First-principles data

With HSE06, we obtain for YGe2 [P6/mmm] (on the lattice of YSi2) a lowest optical phonon at the zone centre (negative if imaginary) of -81.60 cm⁻¹.
With r2SCAN, we obtain for PdNi3Si4 [#38] (-1% (100) biaxial strain) an electron-phonon coupling constant λ of 0.259 and an electrons' mean free path at 300 K of 12.89 nm.
With PBEsol, we obtain for stannite Cu2CdSnSe4 [I-42m] (-1.2% biaxial strain in the (100) plane) (remark: without LO-TO splitting) a highest zone-center phonon of 227 cm-1.
Calculations on HfTaNbC3 [#164] with PET-OMat-S (machine-learned potential) yield a shear modulus (Hill average) of 179.4 GPa, a Young's modulus (Hill average) of 442.0 GPa, an elastic constant C11 of 503.5 GPa, an elastic constant C12 of 145.6 GPa, an elastic constant C13 of 175.8 GPa and an elastic constant C33 of 473.3 GPa.
With PET-MAD-S 1.6 (machine-learned potential), we obtain for ordered AlAs0.2Sb0.8 [#160] a lowest optical phonon at the zone centre (negative if imaginary) of 38.25 cm⁻¹, a mean lattice thermal conductivity at 300 K of 31.04 W/(m K), a lattice thermal conductivity across the c axis at 300 K of 34.10 W/(m K) and a mean lattice thermal conductivity at 300 K with a single isotope of each element of 31.64 W/(m K).
Calculations on Li2BaSrSb2 [#164] (same cell size and shape as Li2BaCaSb2) with HSEsol+SOC yield a calculated band gap of 0.56 eV.
Calculations on GaB4As5 [Cm] with PBEsol yield a formation energy of 0.01 eV/atom.
In the lab, Ni3Sn (Pm-3m) shows a volume of 13.03 Å³/atom (diffraction). With vdW-DF-cx, we obtain for L12 Ni3Sn a volume of 12.5 Å³/atom.
Calculations on Sc2Se2Te [#166] with rVV10 yield a lowest optical phonon at the zone centre (negative if imaginary) of 59.18 cm⁻¹.
Calculations on TaMo4 [#87] (+2.4% (001) biaxial strain) with EAM (force field) yield an energy relative to the unstrained cell of 23.85 meV/atom and a mean in-plane stress, positive in tension of 9.664 GPa.
With MACE-MPA-0 (machine-learned potential), we obtain for LaRh2B2O [#139] (remark: without LO-TO splitting) a highest zone-center phonon of 629 cm-1.
Calculations on BaLaZnNbO6 [#1] with r2SCAN yield a lowest optical phonon at the zone centre (negative if imaginary) of 87.94 cm⁻¹, a mean electronic relative permittivity of 4.822 and a long-wavelength refractive index (mean over directions) of 2.196.
Calculations on Mn2PdGe [#123] with r²SCAN+SOC yield a magnetic moment of 2.03 μB/atom.
With r2SCAN, we obtain for Cu3AsS4 [#215] (+2% axial strain along [110] at fixed cross-section) a density of states within about 0.2 eV of the Fermi level of 0.305 states/eV per atom, an energy relative to the unstrained cell of 2.952 meV/atom and a uniaxial stress, positive in tension of 2.415 GPa.
With r²SCAN+D3(BJ)-ATM, we obtain for double perovskite Ba2InTaO6 (remark: without LO-TO splitting) a highest zone-center phonon of 823 cm-1.
Calculations on In3BP3As [#38] with LDA yield a volume of 21.7 Å³/atom.